Calculated properties

* B19 TiAu martensite: AM05 density of states within about 0.4 eV of the Fermi level 1.203 states/eV per atom, spin polarisation near the Fermi level 4.68 %
* MgCoPtSi2 (space group C2/m), 1 + 1 superlattice: M06-SX density of states within about 0.4 eV of the Fermi level 0.257 states/eV per atom
* Ni (space group Fm3̄m, cubic): GGA-PBEsol density of states within about 0.4 eV of the Fermi level 1.499 states/eV per atom, spin polarisation near the Fermi level -68.58 %, largest spin moment on one atom 0.653 μB, magnetocrystalline anisotropy (positive for an easy axis) 0.000 meV/atom, magnetocrystalline anisotropy per volume (positive for an easy axis) 0.000 MJ/m³, orbital moment of the most magnetic element 0.048 μB [measured: ordered moment = 0.62 μB (for Ni, neutron scattering), magnetic anisotropy constant = -0.0045 MJ/m³ (298 K)]
* B19 TiPd (space group Pmma, orthorhombic): GGA-PBEsol density of states within about 0.4 eV of the Fermi level 1.177 states/eV per atom